InAl2P2As [Imm2], (100) surface, 6.0 Å film / DFT (PBEsol) / EA 4.97 eV
(010) AlBN2 surface [Cm, no. 8], 8.1 Å thick layer / DFT (PBEsol) / EA 2.74 eV
(010) In2GaP2As surface [Imm2, no. 44], 18.4 Å thick layer / HSE06@PBE / EA 3.87 eV
(100) Hg3S2Se surface [I-4m2, no. 119], 8.4 Å thick layer / DFT (PBE) / EA 4.69 eV
cubic diamond (C), (111) face, film thickness: 12.3 Å, termination: H / PBE+D2 / EA 0.80 eV
ordered In0.75Ga0.25Se [Cm, no. 8], 2D sheet, 1 layer thick / PBE+D3(BJ) (remark: doubtful) / EA 4.41 eV
rock-salt NaF [Fm-3m], (001) surface, 11.4 Å film / HSE06@PBE / EA 0.83 eV
PtPdSe2S2 [Pc], sheet, 2 layers / DFT (PBEsol) / EA 4.56 eV
Al4TeSeSO, sheet / MS2 (remark: doubtful) / EA 4.17 eV
(11-20) ordered AlP0.4As0.6 surface [R3m, no. 160], 5.9 Å thick layer / r2SCAN meta-GGA / EA 5.01 eV
(110) LiSi2N3 surface [Cmc21, no. 36], 13.8 Å thick layer / DFT (PBEsol) / EA 1.88 eV
SiP [C2/m], sheet, 2 layers / rVV10 / EA 4.13 eV
MgZnO2 [C2/m], (010) surface, 4.6 Å film / DFT-LDA / EA 4.79 eV
BAlNP [R3m], (11-20) surface, 9.5 Å film / WC / EA 4.09 eV
(11-20) AlVC2 surface [P3m1, no. 156], 6.8 Å thick layer / DFT (PBE) / EA 3.93 eV
β-Si3N4 [P63/m], (0001) surface, 5.8 Å film / DFT (PBEsol) / EA 3.92 eV [observed: Si3N4 (amorphous): electron affinity 2.1 eV]
(010) ordered PbS0.8Te0.2 surface [C2/m, no. 12], 8.6 Å thick layer / r2SCAN meta-GGA / EA 3.33 eV
BiTeCl [P63mc, no. 186], 2D sheet, 1 layer thick / PBE+D3(BJ) (remark: doubtful) / EA 4.96 eV
YBi2SbS6 [Cm, no. 8], 2D sheet, 2 layers thick / vdW-DF-cx (remark: doubtful) / EA 4.96 eV
(100) MgTe3 surface [P-421m, no. 113], 15.5 Å thick layer / DFT (PBEsol) (remark: doubtful: the cells may differ in a second way, such as a distortion that only some of them made, so their differences needn't come from the stated change) / EA 4.68 eV
(001) TiO2 surface [Pnma, no. 62], 9.0 Å thick layer / r2SCAN meta-GGA / EA 3.90 eV [observed: TiO2 (phase not stated): electron affinity 4.1 eV (from conduction band minimum versus vacuum)]
CdZnS2 [P3m1], (11-20) surface, 4.0 Å film / DFT (PBE) / EA 3.62 eV
(010) Nb2O5 surface [Pmmn, no. 59], 12.9 Å thick layer / BLYP / EA 4.25 eV [observed: Nb2O5 (phase not stated): electron affinity 4.25 eV]
beta-InSe, 2D sheet, 1 layer thick / DFT-LDA / EA 4.75 eV [observed: InSe (layered, R3m): electron affinity 4.45 eV (few layers)]